{"formula": "InAlO3", "sg": "R3m, no. 160", "xc": "MACE-MPA-0 (machine-learned potential)", "lowest optical phonon frequency at Γ (imaginary shown as negative) [cm⁻¹]": -130.7}
{"formula": "Ba2RuVO6", "sg": "P4/mmm", "case": "+1% uniaxial strain along [110]", "xc": "MACE-MPA-0 (machine-learned potential)", "E(ε) − E(0) [meV atom⁻¹]": 0.755, "σ (uniaxial, tension positive) [GPa]": 1.839}
{"formula": "spinel silicon nitride", "xc": "PET-OMat-S+D3(BJ) (machine-learned potential)", "formation energy [eV atom⁻¹]": -1.19, "observed": "formation enthalpy = -776 kJ/mol (powder, oxide melt drop solution calorimetry)"}
{"formula": "PdNi3Ge4", "sg": "Pm, no. 6", "xc": "PBE", "density of states within about 0.2 eV of the Fermi energy [states/eV per atom]": 0.321}
{"formula": "trigonal tellurium", "xc": "PET-OMAD-S (machine-learned potential)", "lowest optical phonon frequency at Γ (imaginary shown as negative) [cm⁻¹]": 79.53}
{"formula": "NbMoSe4", "case": "sheet, +0.8% biaxial strain in its plane", "xc": "PBE", "WF [eV]": 5.48}
{"formula": "KYS2", "sg": "R-3m, no. 166", "xc": "PET-MAD-S 1.6 (machine-learned potential)", "Hill shear modulus [GPa]": 31.39, "polycrystalline Young's modulus (Hill) [GPa]": 76.79, "elastic tensor component C11 [GPa]": 98.08, "elastic tensor component C12 [GPa]": 23.56, "elastic tensor component C13 [GPa]": 24.72, "elastic tensor component C33 [GPa]": 76.44}
{"formula": "NaTaN2", "sg": "R-3m, no. 166", "case": "+4.5% biaxial strain in the (0001) plane", "xc": "HSE06@PBE", "computed VBM–CBM gap [eV]": 2.60}
{"formula": "ZnSnCSe", "sg": "I212121", "case": "+1.5% uniaxial strain along [010], other dimensions held", "xc": "PBE+D3", "E(ε) − E(0) [meV atom⁻¹]": 1.777, "σ (uniaxial, tension positive) [GPa]": 1.792}
{"formula": "rocksalt vanadium monocarbide", "xc": "LDA", "lattice parameter a [Å]": 4.093, "theoretical density [g/cm³]": 6.099, "⟨d_NN⟩ [Å]": 2.046, "observed": "a = 4.165 Å (B1), density = 5.8 g/cm³"}
{"formula": "Ba2SrTi3O9", "sg": "P-3m1", "xc": "r2SCAN+rVV10", "formation energy [eV atom⁻¹]": -3.50}
{"formula": "BaCo2Bi2O", "sg": "P4/mmm, no. 123", "case": "-1.5% biaxial strain in the (001) plane", "xc": "PBEsol", "density of states within about 0.2 eV of the Fermi energy [states/eV per atom]": 1.078, "spin polarization around the Fermi energy [%]": -30.76, "largest local magnetic moment (spin contribution) [Bohr magnetons]": 1.306}
{"formula": "Cs2SnBr3I3", "sg": "Fmm2, no. 42", "case": "+1.5% biaxial strain in the (001) plane", "xc": "PBE", "longest I–X distance (X = first-shell neighbor) [Å]": 2.896, "out-of-plane strain normal to (001) [%]": -1.510}
{"formula": "TaMo3S8", "sg": "Imm2, no. 44", "case": "-2.25% biaxial strain in the (010) plane", "xc": "r2SCAN+D3(BJ)", "longest Ta–X distance (X = first-shell neighbor) [Å]": 2.426, "out-of-plane strain normal to (010) [%]": 0.749}
{"formula": "LaAgSeTe", "sg": "P2_1/c, no. 14", "xc": "PBEsol+D3(BJ)", "formation energy [eV atom⁻¹]": -1.23}
{"formula": "CdCl2 (cadmium(II) chloride)", "case": "nanosheet, +2% uniaxial strain in its plane, at right angles to a shortest lattice vector", "xc": "PBE", "electron affinity [eV]": 4.20}